First-principles data

Mg5Co intermetallic (P4/mmm, No. 123)
functional: SCAN
mean atomic volume: 19.0 Å³ per atom

Cu2O3 (Fdd2)
functional: PBEsol0
mean atomic volume: 9.6 Å³ per atom

Na2N3Br (P4/mbm)
functional: HSE06
mean atomic volume: 17.4 Å³ per atom

yttrium aluminum nitride Y5AlN6 (Cmmm, No. 65)
functional: HSE06
mean atomic volume: 13.7 Å³ per atom

V2Ni intermetallic (P-3m1, No. 164)
functional: LDA
mean atomic volume: 11.7 Å³ per atom

Rh3CuAl2 (P4/mmm)
functional: r2SCAN
mean atomic volume: 13.0 Å³ per atom

tin silicide SnSi7 (R3, No. 146), +1.5% isotropic strain within the (0001) plane
functional: r2SCAN
mean atomic volume: 20.1 Å³ per atom

Ga5P3As2 (Cm, No. 8)
functional: MACE-MPA-0 (machine-learned potential)
mean atomic volume: 21.9 Å³ per atom

indium gallium nitride InGa3N4 (P-43m, No. 215)
functional: SCAN+rVV10
mean atomic volume: 12.3 Å³ per atom

sodium copper gold carbide Na3Cu2AuC6 (C2/m, No. 12)
functional: HSE06
mean atomic volume: 18.0 Å³ per atom

Ag2In2SeSTe2 (P1)
functional: SevenNet-0 (machine-learned potential)
mean atomic volume: 31.0 Å³ per atom

lutetium copper germanide LuCuGe (P6_3/mmc, No. 194)
functional: HSE06
mean atomic volume: 18.4 Å³ per atom

TiZr2S2Se4 (C2/m), +1.5% biaxial strain in the (010) plane
functional: r²SCAN+D3(BJ)
mean atomic volume: 24.0 Å³ per atom

LaTiPt2Al intermetallic (I-4m2, No. 119)
functional: r2SCAN
mean atomic volume: 20.1 Å³ per atom

lead sulfide (P2_1/m, No. 11), 1.5 GPa
functional: SevenNet-0 (machine-learned potential)
mean atomic volume: 29.6 Å³ per atom
measured: PbS (Fm-3m) at ambient pressure: volume = 26.06 Å³/atom (250 K, diffraction)

TiAu2 intermetallic (I4/mmm, No. 139), -2.4% isotropic strain within the (100) plane
functional: PBEsol
mean atomic volume: 16.3 Å³ per atom
measured: unstrained TiAu2 (I4/mmm): volume = 16.74 Å³/atom (diffraction)

CuPd3Ni4 intermetallic (R-3m, No. 166)
functional: EAM (force field)
mean atomic volume: 12.8 Å³ per atom

ZrTiAg2In2 (P-4m2)
functional: HSE06
mean atomic volume: 21.7 Å³ per atom

vacancy-ordered double perovskite rubidium hexachlorozirconate (Fm-3m, No. 225)
functional: PBEsol
mean atomic volume: 28.7 Å³ per atom
measured: volume = 29.29 Å³/atom (diffraction)

BaSr2Zn3O6 (C2), at 3 GPa
functional: BEEF-vdW
mean atomic volume: 16.0 Å³ per atom

sodium strontium lanthanum selenide NaSr2LaSe4 (P2/m, No. 10), -1.5% isotropic strain within the (001) plane
functional: PBEsol
mean atomic volume: 28.1 Å³ per atom

PtNi4 intermetallic (I4/m, No. 87)
functional: EAM (force field)
mean atomic volume: 11.3 Å³ per atom

lanthanum gold germanide LaAu3Ge (Cm, No. 8)
functional: PET-OMat-S (machine-learned potential)
mean atomic volume: 21.9 Å³ per atom

yttrium tungsten oxide Y6WO12 (R-3, No. 148), +2.4% [0001] uniaxial strain
functional: HSE06
mean atomic volume: 13.6 Å³ per atom
measured: unstrained Y6WO12 (R-3): volume = 13.48 Å³/atom (diffraction)

MgCd6SeTe6 (R3m, No. 160)
functional: HSE06
mean atomic volume: 34.1 Å³ per atom

Ba3Ca3BiSb2H3 (R32, No. 155)
functional: SevenNet-0 (machine-learned potential)
mean atomic volume: 30.0 Å³ per atom

A15 V3Ge (Pm-3n), -1.5% uniaxial strain along [001]
functional: HSE06
mean atomic volume: 13.1 Å³ per atom
measured: unstrained V3Ge (Pm-3n): volume = 13.65 Å³/atom (diffraction)

strontium cadmium antimonide Sr2CdSb2 (Cmc2_1, No. 36), +1% [001] uniaxial strain
functional: AM05
mean atomic volume: 33.2 Å³ per atom

BaHfAs2O8 (C2/m, No. 12), 8 GPa
functional: SevenNet-0 (machine-learned potential)
mean atomic volume: 14.1 Å³ per atom

MgCdSSe (Pmm2, No. 25), 1.5 GPa
functional: AM05
mean atomic volume: 24.8 Å³ per atom

Zn8S3SeTe4 (P3m1, No. 156)
functional: PET-OMat-S (machine-learned potential)
mean atomic volume: 25.3 Å³ per atom

pseudobrookite-type aluminum titanate, -2.4% [010] uniaxial strain
functional: r2SCAN
mean atomic volume: 10.0 Å³ per atom